First-principles data

B2 MgTm (space group Pm-3m)
functional: DFT (LDA)
density of states within about 0.2 eV of the Fermi energy: 5.470 states/eV per atom
mean carrier speed at the Fermi energy: 0.653 10⁵ m/s
spin polarisation in the vicinity of the Fermi level: -85.11 %
largest on-site spin moment: 1.205 Bohr magnetons

Ge2NiRu2Si (space group P3m1)
functional: DFT-PBEsol
density of states within about 0.2 eV of the Fermi energy: 0.961 states/eV per atom

BiGeInTe4 (space group I-4m2), under 6 GPa
functional: DFT-PBEsol
remark: doubtful
density of states within about 0.2 eV of the Fermi energy: 0.274 states/eV per atom

fcc palladium
functional: DFT-PBE
density of states within about 0.2 eV of the Fermi energy: 2.099 states/eV per atom
mean carrier speed at the Fermi energy: 2.945 10⁵ m/s

Pd5PtGe3 (space group Amm2)
functional: DFT-PBEsol
density of states within about 0.2 eV of the Fermi energy: 0.238 states/eV per atom

WMo2 (space group P-3m1), +3.6% biaxial strain in the (0001) plane
functional: DFT-PBEsol
density of states within about 0.2 eV of the Fermi energy: 0.591 states/eV per atom
mean carrier speed at the Fermi energy: 6.954 10⁵ m/s
strain energy: 54.14 meV/atom
avg. in-plane stress (+ = tension): 15.44 GPa

GeLi2MoS6 (space group R-3)
functional: DFT (r2SCAN)
density of states within about 0.2 eV of the Fermi energy: 0.156 states/eV per atom

Ag3AuCu2Sn2 (space group Amm2), under 15 GPa
functional: DFT-PBEsol
density of states within about 0.2 eV of the Fermi energy: 0.250 states/eV per atom

AuPd2 (space group Cmcm), under 2 GPa
functional: optB88-vdW
density of states within about 0.2 eV of the Fermi energy: 1.228 states/eV per atom

NbS4W (space group Cm), [001]–[010] shear strain: +5.4%
functional: rev-vdW-DF2
density of states within about 0.2 eV of the Fermi energy: 0.468 states/eV per atom

Ag3Ta (space group Pm-3m), at the lattice parameters of TaIr3
functional: WC
density of states within about 0.2 eV of the Fermi energy: 1.628 states/eV per atom
mean carrier speed at the Fermi energy: 2.226 10⁵ m/s

As2FMg2Mo (space group P-6m2)
functional: DFT-PBE
density of states within about 0.2 eV of the Fermi energy: 0.332 states/eV per atom

cubic niobium nitride
functional: DFT (r2SCAN)
density of states within about 0.2 eV of the Fermi energy: 0.460 states/eV per atom
mean carrier speed at the Fermi energy: 8.559 10⁵ m/s
Hill shear modulus: 117.9 GPa
Young's modulus (Voigt–Reuss–Hill average): 315.2 GPa
second-order elastic constant C11: 651.3 GPa
second-order elastic constant C12: 156.2 GPa
measured: shear modulus = 165 GPa (Voigt average of elastic constants measured by neutron scattering), Young's modulus = 360 GPa (cubic, 298 K), C11 = 608 GPa (295 K, neutron scattering), C12 = 134 GPa (295 K, neutron scattering)

bcc gold
functional: DFT-PBE
density of states within about 0.2 eV of the Fermi energy: 0.292 states/eV per atom
mean carrier speed at the Fermi energy: 13.75 10⁵ m/s

B8 aluminum arsenide
functional: DFT-PBEsol
density of states within about 0.2 eV of the Fermi energy: 0.204 states/eV per atom
mean carrier speed at the Fermi energy: 6.475 10⁵ m/s

BN2Sc (space group Pmma), at the lattice parameters of AlBN2
functional: DFT (LDA)
density of states within about 0.2 eV of the Fermi energy: 0.179 states/eV per atom

C15 CaPd2 (space group Fd-3m), at 4 GPa
functional: DFT-PBE
density of states within about 0.2 eV of the Fermi energy: 0.557 states/eV per atom

delta′-Ti2N (space group I41/amd), -1.5% biaxial strain in the (100) plane, other dimensions held
functional: DFT-PBE
density of states within about 0.2 eV of the Fermi energy: 0.434 states/eV per atom
strain energy: 7.847 meV/atom
avg. in-plane stress (+ = tension): -6.767 GPa

NiAgCu2In2 (space group P-6m2), at 3 GPa
functional: DFT-PBE
density of states within about 0.2 eV of the Fermi energy: 0.319 states/eV per atom

SrLaFe2O6 (space group P4/mmm), spins ferromagnetic
functional: WC
density of states within about 0.2 eV of the Fermi energy: 0.305 states/eV per atom
spin polarisation in the vicinity of the Fermi level: -46.37 %
largest on-site spin moment: 2.529 Bohr magnetons

GaInNSb (space group Pmm2)
functional: DFT-PBE
density of states within about 0.2 eV of the Fermi energy: 0.280 states/eV per atom
mean carrier speed at the Fermi energy: 7.577 10⁵ m/s

AuI6K2Tl (space group P4/mmm)
functional: DFT-PBE
density of states within about 0.2 eV of the Fermi energy: 0.332 states/eV per atom

C2NbSi (space group P63mc)
functional: rev-vdW-DF2
density of states within about 0.2 eV of the Fermi energy: 0.453 states/eV per atom

As5Bi3 (space group R3m), under 1 GPa
functional: TPSS
remark: doubtful
density of states within about 0.2 eV of the Fermi energy: 0.069 states/eV per atom